{"formula": "ordered K0.5Li0.5Ta0.5Nb0.5O3", "sg": "No. 146", "xc": "PBE", "volume [Å³/atom]": 12.8}
{"formula": "tetragonal BaTiO3", "sg": "P4mm", "xc": "PBEsol", "volume [Å³/atom]": 12.7, "experiment": "volume 12.81 Å³/atom (298 K, diffraction)"}
{"formula": "Al7N2P3As2", "sg": "Cm", "xc": "PBEsol", "volume [Å³/atom]": 17.5}
{"formula": "β-N4Si3", "sg": "No. 176", "case": "P63/m symmetry prior to optimization", "xc": "PBE+D3(BJ)", "volume [Å³/atom]": 10.4, "experiment": "volume 10.42 Å³/atom (diffraction)"}
{"formula": "B4CoFe2Ni", "sg": "No. 6", "xc": "MACE-MPA-0 (machine-learned potential)", "volume [Å³/atom]": 7.8}
{"formula": "clinopyroxene CaFeO6Si2", "case": "ε_biax = +2% in the (100) plane", "xc": "PBEsol", "volume [Å³/atom]": 11.3, "experiment": "unstrained CaFeO6Si2 (C2/c): volume 11.23 Å³/atom (100 K, diffraction)"}
{"formula": "CoCuF6Ni", "sg": "No. 102", "xc": "PBE+U", "volume [Å³/atom]": 11.7}
{"formula": "4H-CSi", "case": "P63mc symmetry prior to optimization", "xc": "PBEsol", "volume [Å³/atom]": 10.3, "experiment": "CSi (R3m): volume 10.33 Å³/atom (diffraction)"}